First-principles data

monoclinic ordered Hf₀.₂₅Ti₀.₇₅O₂ in C2/m (+2.4% isotropic strain within the (001) plane) was studied in PBEsol, where its mean atomic volume equals 11.0 Å³ per atom. Within RPBE, monoclinic HfTi₅N₆ in C2/m (+1.6% isotropic strain within the (010) plane) is found to have a mean atomic volume of 10.5 Å³ per atom. tetragonal ordered AlP₀.₈As₀.₂ in I4̄ (-3% isotropic strain within the (001) plane) was studied in GFN1-xTB (tight binding), where its mean atomic volume equals 20.8 Å³ per atom. tetragonal CdSnSeTe in P4/mmm was studied in PBEsol, where its mean atomic volume equals 26.4 Å³ per atom. GeSi2 in Imm2 (at 2 GPa) was studied in AM05, where its mean atomic volume equals 20.5 Å³ per atom. Within LDA, trigonal CSi₂ in P3m1 is found to have a mean atomic volume of 12.5 Å³ per atom. Within PET-OMat-S (machine-learned potential), orthorhombic ZrWN₂ in Imm2 is found to have a mean atomic volume of 11.2 Å³ per atom. Within PBEsol, cubic BaNbO₃ is found to have a mean atomic volume of 13.5 Å³ per atom. As measured, BaNbO3 (Pm-3m) has a volume of 13.18 Å³/atom (diffraction). Within MACE-MPA-0 (machine-learned potential), BaAl2PbO6 in R32 is found to have a mean atomic volume of 11.7 Å³ per atom. Ba3HfTi2O9 in Cmm2 was studied in rVV10, where its mean atomic volume equals 13.9 Å³ per atom. InAlAsP in Pmm2 (-1% uniaxial strain along [100]) was studied in PET-OMAD-S (machine-learned potential), where its mean atomic volume equals 23.9 Å³ per atom. Within PET-OMat-S (machine-learned potential), tetragonal ordered Cd₀.₂Hg₀.₈S in I4̄m2 (+4.5% axial strain in the [110] direction) is found to have a mean atomic volume of 27.0 Å³ per atom.